FeCoAgPb intermetallic (space group F-43m), on the lattice of FeCoCuPb
functional: PBE
calculated bandgap: 0.00 eV

InGaTe2 (space group P-6m2)
functional: HSE06
calculated bandgap: 0.72 eV

Pb2SSe (space group P4/mmm), +2% uniaxial strain along [001]
functional: WC
calculated bandgap: 0.24 eV
lab value: unstrained PbS0.5Se0.5 (alloy, Fm-3m): band gap 0.33 eV (300 K)

3C-GaP
functional: PBEsol
calculated bandgap: 1.47 eV
lab value: band gap 2.24 eV (300 K)

rubidium sodium lead chloride RbNaPb2Cl6 (space group P4/mmm), at 6 GPa
functional: BLYP
calculated bandgap: 1.26 eV

strontium indium silicide SrIn2Si2 (space group I4/mmm), on the lattice of SrAg2Si2
functional: r²SCAN
calculated bandgap: 0.00 eV

Sn3SeTe2 (space group P-3m1), +1.2% biaxial strain in the (0001) plane
functional: PBEsol
calculated bandgap: 0.00 eV

iron scandium oxide FeScO3 (space group R32), on the lattice of FeAlO3
functional: PBE
calculated bandgap: 0.00 eV

lanthanum lead hafnium oxide La2PbHfO6 (space group R-3), at 6 GPa
functional: HSE06@PBE
calculated bandgap: 3.11 eV

ε-FeSi (space group P213)
functional: r2SCAN0
remark: doubtful: the step to a band edge, which was taken from another method's bands, may not hold here
calculated bandgap: 2.48 eV
lab value: band gap 0.05 eV (B20 (ε))

B2PN, sheet, +3% biaxial strain in its plane
functional: HSE03
calculated bandgap: 2.60 eV

tungsten molybdenum sulfide WMo3S8 (space group Pmm2), +1% biaxial strain in the (010) plane
functional: GFN1-xTB (tight binding)
remark: doubtful: it relaxed to a cell whose proportions differ from the given one's by over 8%
calculated bandgap: 0.86 eV